| compound | space group | system | method | remark | result | lab value |
|---|---|---|---|---|---|---|
| CaF$_{2}$ | - | (111) slab, approximately 9 Å thick, with Cl on the outermost F sites | r2SCAN | - | CBM depth below vacuum 2.9 eV | - |
| wurtzite CdTe(10$\bar{1}$0) surface | P6$_{3}$mc | 12.1 Å slab | PBE0@PBE | - | CBM depth below vacuum 3.6 eV | CdTe (F-43m): electron affinity = 4.28 eV |
| Pt$_{2}$Sn$_{3}$ | P6$_{3}$/mmc | - | r2SCAN | - | DOS within ~0.2 eV of E$_{F}$ 0.307 states/eV per atom | - |
| 3C-SiC | F$\bar{4}$3m | - | PBE | - | calculated smallest direct gap 4.530 eV | smallest direct gap = 6.0 eV (3C, 298 K) |
| ordered In$_{0.8}$Ga$_{0.2}$Sb | R3m | - | PBE | - | min. optical phonon freq. at Γ (imag. as negative) 25.21 cm⁻¹ | - |
| SrAl$_{4}$ | I4/mmm | - | PBE+D3 | doubtful: it includes the strain energy of another functional's geometry | formation energy from the elements -0.3 eV per atom | - |
| Sn$_{2}$Si$_{6}$Ge$_{3}$C$_{5}$ | Imm2 | - | PBE+rVV10L | doubtful: it includes the strain energy of another functional's geometry | formation energy from the elements 0.5 eV per atom | - |
| CoCuAl | I4mm | (110) surface, 6.0 Å film | PBEsol | - | DOS within ~0.2 eV of E$_{F}$ 1.038 states/eV per atom; DOS spin polarization near E$_{F}$ -50.59 %; largest local magnetic moment (spin contribution) 0.877 Bohr magnetons | - |
| Au$_{5}$CuSn$_{6}$(1 0 0) surface | C2/m | 19.8 Å slab | PBEsol | - | DOS within ~0.2 eV of E$_{F}$ 0.399 states/eV per atom | - |
| alpha-NaFeO2-type KBiS$_{2}$(11$\bar{2}$0) surface | - | 6.1 Å slab | SevenNet-l3i5+D3(BJ) (machine-learned potential) | - | γ$_{surf}$ 0.7 J m⁻² | - |
| NiSiAs(1 1 0) surface | F$\bar{4}$3m | 5.9 Å slab | r2SCAN | - | DOS within ~0.2 eV of E$_{F}$ 0.391 states/eV per atom | - |
| GaAl$_{2}$As$_{3}$(1 0 0) surface | I$\bar{4}$m2 | 10.1 Å slab | HSE06 | - | CBM depth below vacuum 4.3 eV | - |
| Ge$_{5}$Si(0 1 0) surface | Imm2 | H-passivated thin film, t = 18.2 Å | PBE | - | z$_{max}$ − z$_{min}$ of the non-H nuclei in the slab 16.05 Å; minimum interatomic distance excluding H atoms 2.418 Å | - |
| wurtzite AlP | P63mc | (10-10) surface, 16.7 Å film | PBE+D3 | - | VBM depth below vacuum 5.7 eV | - |
| ZrSn$_{2}$S$_{6}$ | C2/m | 2D form, 1-layer-thick film | r²SCAN+D3(BJ) | - | CBM depth below vacuum 5.6 eV | - |
| cubic BAs(1 1 0) surface | - | 5.1 Å slab | LDA | - | vacuum work function 5.6 eV | - |